Computed values

Within optB86b-vdW, Fe$_3$CoMnNi in P4mm (-1.6% biaxial strain in the (001) plane) is found to have a net magnetization of 1.8 μB/atom.

VPt3 in P63/mmc (spins alternating (0001) planes) was studied in HSE06, where its net magnetization equals 0.0 μB/atom. As measured, VPt3 (Pm-3m) has a saturation moment per atom of 0.025 μB (4.2 K, high-field magnetization to 150 kOe).

Within mBEEF, ordered W0.5Mo0.5IrCo2 in Amm2 is found to have a net magnetization of 0.5 μB/atom.

VPt2Se3Te3 in Cm was studied in LDA, where its net magnetization equals 0.2 μB/atom.

Within HSE12s, Fe$_4$MnRuPt$_4$Ni$_2$ in P4mm is found to have a net magnetization of 1.9 μB/atom.

Within HSE06, BaLaFeTaO$_6$ in Cm is found to have a net magnetization of 0.4 μB/atom.

MnMoP2 in P63/mmc was studied in HSE06, where its net magnetization equals 1.2 μB/atom.

Within HISS, CoPt$_4$Zn in P4/mmm is found to have a net magnetization of 0.4 μB/atom.